NaInTe2 (space group I4/mcm) was studied in optB86b-vdW, where its E_f equals -0.6 eV/atom. In the lab, PtS (P42/mmc) shows an optical gap of 1.4 eV (at an unstated temperature, by diffuse reflectance). Within r²SCAN+rVV10, corrected for spin-orbit coupling, PtS (space group P42/mmc) is found to have a calculated E_gap of 0.7 eV. Within HSE06 with spin-orbit coupling, antifluorite Na2Se (on the r2SCAN+rVV10 structure) is found to have a calculated smallest direct band-gap energy E_g,dir of 2.92 eV. When Ga4SnSe7 (Pc) is measured, the band gap is 2.55 eV. Within GLLB-SC, Ga4SnSe7 (space group Pc) (on the r2SCAN+rVV10 structure) is found to have a calculated smallest direct band-gap energy E_g,dir of 2.93 eV. When K2O (Fm-3m) is measured, the formation enthalpy is -363 kJ/mol (cubic). Within r²SCAN, antifluorite K2O is found to have an E_f of -1.2 eV/atom. In the lab, Cr7C3 (Pnma) shows a = 4.526, b = 7.01, c = 12.142 Å (diffraction, on the paper's own axes). Cr7C3 (space group Pnma) was studied in LDA, where its a-axis length equals 4.412 Å, its lattice constant b equals 6.788 Å and its unit-cell parameter c equals 11.859 Å. Experiment gives BaMn2P2 (I4/mmm) an ordered moment of 4.2 μB (for Mn, give or take 0.1, at a low temperature). BaMn2P2 (space group I4/mmm) was studied in r²SCAN+D4, where its spin magnetic moment of Mn equals 3.68 μB. Measurements on SnO2 (P42/mnm) find a Debye temperature of 570 K. Within HSEsol, rutile SnO2 is found to have a θ_Debye of 559 K. CoTiO3 (space group R-3) was studied in PBE+U, where its highest phonon frequency as q → 0 including the nonanalytic term equals 718 1/cm. YbAgGe (space group P-62m) was studied in LDA, where its E_f equals -0.6 eV/atom. Experiment gives GeO2 (P3121) a band gap of 6.6 eV (hexagonal, quartz type). alpha-quartz GeO2 was studied in HSE06, where its calculated E_gap equals 5.5 eV. GdFeO3 (space group Pnma) was studied in BLYP (remark: the highest of several in any direction), where its Γ-point LO phonon wavenumber equals 509 1/cm. Experiment gives Ba2SiO4 (Pnma) a volume of 15.84 Å³/atom (diffraction). orthorhombic Ba2SiO4 (space group Pnma) was studied in LAK, where its atomic volume equals 16 Å³ per atom. scheelite SrWO4 (space group I41/a) was studied in PBE, where its optical dielectric constant equals 3.45. CoPS3 (space group C2/m) was studied in vdW-DF2, where its atomic volume equals 20 Å³ per atom. Sc2Co (space group I4/mcm) was studied in r²SCAN+rVV10 (remark: in its own antiferromagnetic order), where its net magnetic moment μ equals 0.0 Bohr magnetons per atom.